Calculated properties

Calculations on molybdenum trioxide-II (P21/m, No. 11) with DFT-HSE06 yield a computed width of the largest electronic gap close to EF of 3.283 eV and a computed highest occupied to lowest unoccupied eigenvalue gap of 3.283 eV. When MoO3 (orthorhombic alpha-MoO3, Pnma) is measured, the band gap is 3.2 eV.
With r2SCAN0, we obtain for stannite Cu2ZnSiTe4 (I-42m) a computed width of the largest electronic gap close to EF of 1.975 eV and a computed highest occupied to lowest unoccupied eigenvalue gap of 1.975 eV. When it is measured, the band gap is 1.47 eV (tetragonal).
Calculations on Rb2AcYSe4 (P2/m) with DD-PBE0 yield a computed width of the largest electronic gap close to EF of 3.360 eV and a computed highest occupied to lowest unoccupied eigenvalue gap of 3.360 eV.
With DSH, we obtain for CuLuSrSe3 (Cmcm, No. 63) a computed width of the largest electronic gap close to EF of 2.332 eV and a computed highest occupied to lowest unoccupied eigenvalue gap of 2.332 eV.
Calculations on the B_Ge defect in pyrochlore indium germanate (1 in every 8 substituted) with DFT-PBEsol yield a computed width of the largest electronic gap close to EF of 0.916 eV and a computed highest occupied to lowest unoccupied eigenvalue gap of 0.000 eV. When undoped In2Ge2O7 (C2/m) is measured, the band gap is 4.43 eV.
With DFT-HSE06, we obtain for the Co_Cd defect in Sr2PbO4-type cadmium stannate (1 in every 8 substituted) (remark: doubtful) a computed width of the largest electronic gap close to EF of 1.886 eV.
With DFT-HSE06, we obtain for Cr substituting for Ge (site 1 of 2) in Ge (P43212) (1 in 48) a computed width of the largest electronic gap close to EF of 0.225 eV, a computed highest occupied to lowest unoccupied eigenvalue gap of 0.225 eV, a net spin magnetic moment per cell of 2 Bohr magnetons and a maximum spin magnetic moment on a single atom of 3.488 Bohr magnetons.
With M06-SX, we obtain for the As_N defect in ordered Ca2NCl0.5I0.5 (R-3m, No. 166) (1 in every 8 substituted) a computed width of the largest electronic gap close to EF of 2.859 eV and a computed highest occupied to lowest unoccupied eigenvalue gap of 2.859 eV.
With DFT-HSE06, we obtain for the Cd_In defect (site 1 of 4) in ordered In0.5Ga0.5P0.875As0.125 (Cm, No. 8) (1 in every 12 substituted) a computed width of the largest electronic gap close to EF of 1.240 eV and a computed highest occupied to lowest unoccupied eigenvalue gap of 0.000 eV.
Calculations on the Zn_Al defect (site 1 of 3) in ordered Ga0.25Al0.75Sb (Cc, No. 9) (1 in every 12 substituted) with DFT-HSE06 (remark: doubtful: the cell isn't fully relaxed) yield a computed width of the largest electronic gap close to EF of 1.416 eV and a computed highest occupied to lowest unoccupied eigenvalue gap of 0.000 eV.
Calculations on the Si_B defect (site 6 of 6) in B6As5Sb (Pm, No. 6) (1 in every 24 substituted) with DFT-HSE06 yield a computed width of the largest electronic gap close to EF of 1.400 eV and a computed highest occupied to lowest unoccupied eigenvalue gap of 0.000 eV.
With DFT-HSE06, we obtain for Rb substituting for Ba (9-fold site) in Ba3Sc4O9 (R-3m) (8.33% Rb) (remark: doubtful: the moment doesn't fit the electron count, so bands are partly filled on this k-mesh) a computed width of the largest electronic gap close to EF of 4.936 eV, a computed highest occupied to lowest unoccupied eigenvalue gap of 0.000 eV, a net spin magnetic moment per cell of 0.750 Bohr magnetons and a maximum spin magnetic moment on a single atom of 0.073 Bohr magnetons.
With DFT-HSE06, we obtain for OsK2Cs2O4 (C2/m, No. 12) (remark: doubtful) a computed width of the largest electronic gap close to EF of 1.979 eV.
With revM06, we obtain for the Ta_Al defect (site 2 of 2) in SrAl4O7 (strontium dialuminate) (C2/c, No. 15) (1 in every 8 substituted) a computed width of the largest electronic gap close to EF of 3.876 eV and a computed highest occupied to lowest unoccupied eigenvalue gap of 3.708 eV. As measured, SrAl4O7 (C2/c) has an optical gap of 5.11 eV (powder, doped with 15% Dy3+, combustion synthesis, UV absorption).
Calculations on the neutral As_Ga defect (site 3 of 4) in Al3Ga4P4As3 (R3m, No. 160) (42-atom host supercell) with rSCAN yield a computed width of the largest electronic gap close to EF of 0.562 eV and a computed highest occupied to lowest unoccupied eigenvalue gap of 0.562 eV.
With DFT-HSE06, we obtain for the neutral B_P defect (site 2 of 2) in B2NP (R3m, No. 160) (32-atom host supercell) a computed width of the largest electronic gap close to EF of 0.609 eV and a computed highest occupied to lowest unoccupied eigenvalue gap of 0.000 eV.
Calculations on C substituting for N in a sheet of ZrNCl (1 in 8) with HSEsol yield a computed width of the largest electronic gap close to EF of 2.301 eV and a computed highest occupied to lowest unoccupied eigenvalue gap of 0.000 eV.
With SG4, we obtain for the Ga_Ge defect in CdNa2GeSe4 (I-4, No. 82) (1 in every 4 substituted) a computed width of the largest electronic gap close to EF of 1.525 eV and a computed highest occupied to lowest unoccupied eigenvalue gap of 0.000 eV.
With DFT-PBEsol, we obtain for Au substituting for Fe in rhombohedral BiFeO3 (R3c) (1 in 8) a computed width of the largest electronic gap close to EF of 0.285 eV and a computed highest occupied to lowest unoccupied eigenvalue gap of 0.285 eV.
Calculations on InLi2NaF6 (R3, No. 146) with r2SCAN+rVV10 yield a computed width of the largest electronic gap close to EF of 6.100 eV and a computed highest occupied to lowest unoccupied eigenvalue gap of 6.100 eV.
With HLE16, we obtain for Na substituting for Ta in M'-YTaO4 (P2/c) (25% Na) a computed width of the largest electronic gap close to EF of 2.384 eV and a computed highest occupied to lowest unoccupied eigenvalue gap of 0.961 eV. Measurements on undoped YTaO4 (P2/c) find a band gap of 5.1 eV (powder, absorption edge and luminescence excitation).
Calculations on Al substituting for Zn in ZnGa2O4 (Imma) (1 in 4) with DFT-r2SCAN yield a computed width of the largest electronic gap close to EF of 1.909 eV and a computed highest occupied to lowest unoccupied eigenvalue gap of 0.000 eV.
Calculations on the As_Te defect (site 2 of 2) in ordered CdSe0.2Te0.8 (I-4m2, No. 119) (1 in every 12 substituted) with DFT-HSE06 (remark: doubtful: the k-mesh, or the interpolation on it, may be too coarse) yield a computed width of the largest electronic gap close to EF of 1.260 eV. Measurements on undoped CdSe0.2Te0.8 (alloy, F-43m) find a band gap of 1.43 eV (photoluminescence).
With HSEsol, we obtain for the Fe_Zn defect in ZnN6 (C2, No. 5) (1 in every 4 substituted) (remark: doubtful) a computed width of the largest electronic gap close to EF of 3.405 eV.
With DFT-HSE06, we obtain for ordered In0.4Ga0.6As0.8Sb0.2 (I-4m2, No. 119) a computed width of the largest electronic gap close to EF of 0.425 eV and a computed highest occupied to lowest unoccupied eigenvalue gap of 0.425 eV.
Calculations on brownmillerite dicalcium aluminate with ωB97X yield a computed width of the largest electronic gap close to EF of 10.30 eV and a computed highest occupied to lowest unoccupied eigenvalue gap of 10.30 eV.
Calculations on MnMg11B4N12 (Cm, No. 8) (closely spaced dopants) with r2SCAN+rVV10 yield a computed width of the largest electronic gap close to EF of 0.569 eV and a computed highest occupied to lowest unoccupied eigenvalue gap of 0.569 eV.
Calculations on Sr substituting for Mg in wurtzite MgTe (P63mc) (1 in 24) with DFT-HSE06 yield a computed width of the largest electronic gap close to EF of 3.242 eV and a computed highest occupied to lowest unoccupied eigenvalue gap of 3.242 eV. Measurements on undoped MgTe (β, wurtzite, P63mc) find a band gap of 3.49 eV (direct).
With DFT-HSE06, we obtain for the neutral V_P defect in AsP3 (R3, No. 146) (36-atom host supercell) a computed width of the largest electronic gap close to EF of 0.832 eV, a computed highest occupied to lowest unoccupied eigenvalue gap of 0.832 eV, a net spin magnetic moment per cell of 1 Bohr magnetons and a maximum spin magnetic moment on a single atom of 0.317 Bohr magnetons.
Calculations on Cd2OS (P3m1, No. 156) with DFT-HSE06 yield a computed width of the largest electronic gap close to EF of 0.626 eV and a computed highest occupied to lowest unoccupied eigenvalue gap of 0.626 eV.
With DD-PBE0, we obtain for AgH4WNS4 (I-4, No. 82) a computed width of the largest electronic gap close to EF of 2.747 eV and a computed highest occupied to lowest unoccupied eigenvalue gap of 2.747 eV.
With r2SCAN+rVV10, we obtain for P substituting for O (site 1 of 2) in CdBi2PbO6 (R3) (1 in 24) (remark: doubtful) a computed width of the largest electronic gap close to EF of 0.786 eV.